Computed values

CoCu in Pmm2, +1.5% biaxial strain in the (001) plane, other dimensions held by PET-OMat-S (machine-learned potential) -> strain energy per atom 6.114 meV per atom, avg. in-plane stress (+ = tension) 5.521 GPa
SnSi5 in Imm2, -1% biaxial strain in the (001) plane by DFT (PBEsol) -> atomic volume 22 A^3/atom
Fe7CoNi6 in P4/mmm, -2.4% uniaxial strain along [001] by MEAM (force field) -> strain energy per atom 4.311 meV per atom, uniaxial normal stress (compression negative) -4.720 GPa
InGaS2 in P-6m2 by GW (G0W0@PBE) -> calculated direct band gap 1.828 eV
AuCu₂Ti in #216 by DFT (PBE) -> density of electronic states g(E) within roughly 0.2 eV on either side of the Fermi level 0.824 states/eV per atom, average Fermi velocity 3.228 10⁵ m/s
ordered Ge₀.₂₅Si₀.₇₅O₂ in #12, +2% biaxial strain in the (100) plane, other dimensions held by DFT (PBEsol) -> average electron effective mass 0.39 m0
ordered GaSe₀.₇₅S₀.₂₅ in #156, +2% biaxial strain in the (0001) plane, other dimensions held by HSE06@PBE -> calculated E_gap 1.2 eV
BiSbTe₃ in #160, at 4.5 GPa by PBE+D3(BJ) -> a-axis lattice constant 4.211 angstrom, lattice parameter c 29.08 angstrom, ρ 7.961 g/cm^3, average nearest-neighbor distance 3.010 angstrom, minimum first-shell coordination distance d_min of Bi 3.020 angstrom, longest Bi–X distance (X = first-shell neighbor) 3.154 angstrom
ordered Sn₀.₅Si₀.₁₂₅Ge₀.₃₇₅ in #156, +3% biaxial strain in the (0001) plane by GFN1-xTB (tight binding) -> strain energy per atom 14.26 meV per atom, avg. in-plane stress (+ = tension) 2.594 GPa
LiNb₂O₅ in #65 by DFT (PBEsol) -> formation energy -2.5 eV/atom
trigonal tellurium in #152 by MACE-MPA-0+D3(BJ) (machine-learned potential) (remark: doubtful: it relaxed to a cell whose proportions differ from the given one's by over 8%) -> atomic volume 31 A^3/atom; vs observed: volume = 34.00 Å³/atom (diffraction)
rutile-type zirconium oxide by PET-OMat-S (machine-learned potential) -> incompressibility 195 GPa; vs observed: ZrO2 (phase not stated): bulk modulus = 212 GPa
NbCo₂Al in #123 by DFT (PBE) -> a-axis lattice constant 2.797 angstrom, lattice parameter c 6.569 angstrom, ρ 7.681 g/cm^3, average nearest-neighbor distance 2.523 angstrom
PdPt₂NiSi₄ in #6, at 8 GPa by DFT (PBEsol) -> calculated E_gap 0.0 eV
NaScZr₂O₆ in #38 by r2SCAN meta-GGA (remark: doubtful: it includes the strain energy of another functional's geometry) -> formation energy -3.3 eV/atom
HgZnTe2 in P3m1 by PBE+D3 (remark: doubtful: the gap is so narrow that the bands may be crossed or inverted) -> calculated direct band gap 0.075 eV
Y₂Sc₂InN₅ in #160 by DFT (PBE) -> a-axis lattice constant 3.349 angstrom, lattice parameter c 40.47 angstrom, ρ 5.737 g/cm^3, average nearest-neighbor distance 2.338 angstrom
MgZn₅O₆ in #157 by HSE06@PBE -> calculated direct band gap 2.857 eV
L10 PtZn by CHGNet 0.3.0 (machine-learned potential) (remark: doubtful: it relaxed to a cell whose proportions differ from the given one's by over 8%; without LO-TO splitting) -> ω_max(Γ) 126 1/cm
Bi₂O₂Se (bismuth oxyselenide) in #139 by DFT (PBE) -> Hill shear modulus 25.24 GPa, Hill Young's modulus E_H 68.24 GPa, elastic stiffness coefficient c11 148.4 GPa, elastic stiffness coefficient c12 67.56 GPa, elastic stiffness coefficient c13 39.75 GPa; vs observed: Young's modulus = 59.9 GPa
β-zirconium, at 1.5 GPa by r2SCAN meta-GGA -> calculated E_gap 0.0 eV; vs observed: Zr (β (bcc), Im-3m) at ambient pressure: band gap = 0 eV (metallic, no gap)
ordered Si₃.₅Ge₀.₅C₃ in #160, at 1 GPa by r²SCAN+rVV10 (remark: doubtful) -> density of electronic states g(E) within roughly 0.4 eV on either side of the Fermi level 0.114 states/eV per atom
Ta₂Ga in #194 by SCAN -> density of electronic states g(E) within roughly 0.2 eV on either side of the Fermi level 0.680 states/eV per atom
SnSiO4 in P21/c by r2SCAN meta-GGA -> minimum first-shell coordination distance d_min of O 1.737 angstrom, longest O–X distance (X = first-shell neighbor) 2.084 angstrom